When Y<sub>2</sub>Se<sub>3</sub> (#167) is calculated with SOGGA, the V/N is 28 Å³ per atom. When Cs2NaInCl6 (Fm-3m) (on the lattice of Cs2AgInCl6) is calculated with HSE06 (remark: without LO-TO splitting), the highest-frequency Γ mode without LO–TO splitting is 288 1/cm. Experiment gives unstrained Cs2NaInCl6 (Fm-3m) a highest zone-centre phonon of 292 cm⁻¹ (powder, Raman spectroscopy). We ran PBEsol on BNbO<sub>4</sub> (#216) and found that its enthalpy of formation is -2.5 eV per atom. When tetragonal KN<sub>3</sub> (#140) is calculated with HSE06, the calculated energy gap is 5.6 eV. We ran MACE-MPA-0 (machine-learned potential) on Mo2RuNi (Cmmm) and found that its bulk elastic modulus is 251 GPa. When NbOsBi (F-43m) is calculated with PET-OMat-S (machine-learned potential), the enthalpy of formation is 0.1 eV per atom. We ran revTPSS on HfNbP (#189) and found that its enthalpy of formation is -1.0 eV per atom. We ran PBEsol on delafossite PdCoO<sub>2</sub> and found that its ρ<sub>ab</sub> (phonon-limited, 300 K) is 2.961 μΩ·cm, its c-axis electron-phonon resistivity at 300 K is 448.2 μΩ·cm, its electron-phonon coupling strength λ is 0.053 and its mean free path l<sub>e</sub> of conduction electrons at 300 K is 48.20 nm. In the lab, it shows a resistivity of 2 μΩ cm (delafossite, in the basal plane, 298 K) and a resistivity of 1070 μΩ cm (single crystal, along c, 300 K). We ran OFR2 on V<sub>2</sub>Nb<sub>2</sub>CN<sub>3</sub> (#99) and found that its near-Fermi-level density of states (DOS, window half-width ≈ 0.2 eV) is 0.729 states/eV per atom. When Li<sub>2</sub>AcAlTeSe<sub>2</sub>S (#1) is calculated with r²SCAN, the mass per unit volume is 4.928 g/cm³, the mean nearest-neighbor separation is 2.510 Å, the unit cell dimension a is 6.247 Å, the cell parameter along the b axis is 6.255 Å, the unit-cell parameter c is 6.481 Å and the average bond length from Se to its 3 closest atoms is 2.539 Å. When AgScI<sub>4</sub> (#82) (at 3 gigapascals) is calculated with r²SCAN (remark: without LO-TO splitting), the highest-frequency Γ mode without LO–TO splitting is 275 1/cm. When SrGeAs<sub>2</sub>O<sub>8</sub> (#12) is calculated with HSE06, the V/N is 13 Å³ per atom. When In<sub>2</sub>TlAl<sub>2</sub>Sb<sub>5</sub> (#44) (at 6 gigapascals) is calculated with rMS-RPBEl, the V/N is 30 Å³ per atom. We ran LDA on Rh (P63/mmc) and found that its V/N is 13 Å³ per atom. Measurements on Rh (Fm-3m) find a volume of 13.75 Å³/atom (diffraction). We ran PBEsol on BaVN<sub>2</sub> (#129) and found that its enthalpy of formation is -1.1 eV per atom. We ran HSE12s on NaLaTi<sub>2</sub>O<sub>6</sub> (#146) (remark: doubtful) and found that its calculated energy gap is 4.0 eV.